Nb2SeS [P-6m2] | MACE-MPA-0 (machine-learned potential) | compression modulus: 185 GPa
Ga2AlAs3 [I-4m2] | DFT-r2SCAN | compression modulus: 74 GPa
Cd6HgTe7 [R3m] | Stillinger-Weber (force field) | compression modulus: 43 GPa
GaSc5N6 [P-6m2] | PET-OMat-S (machine-learned potential) | compression modulus: 157 GPa
SnGe2SiO8 [P2] | SevenNet-l3i5 (machine-learned potential) | compression modulus: 211 GPa
Pt [Fm-3m] | DFT-PBEsol (remark: doubtful) | compression modulus: 291 GPa; vs measured: bulk modulus = 278.3 GPa (fcc)
Li7Cu2N3 [R-3m] | DFT-PBE | compression modulus: 68 GPa
wurtzite zinc oxide | DFT-PBEsol | compression modulus: 145 GPa; vs measured: bulk modulus = 141.1 GPa (zincite, adiabatic)
B20 CoSi [P213] | DFT-PBEsol | compression modulus: 241 GPa; vs measured: bulk modulus = 207 GPa
Cs4SnS4 [P-43m] | PET-MAD-S 1.6 (machine-learned potential) | compression modulus: 15 GPa
rock-salt GeS [Fm-3m] | PBE+SOC | compression modulus: 65 GPa; vs measured: GeS (alpha-SnS type, Pnma): bulk modulus = 40.7 GPa
magnesium telluride [F-43m] | PET-OMat-S (machine-learned potential) | compression modulus: 30 GPa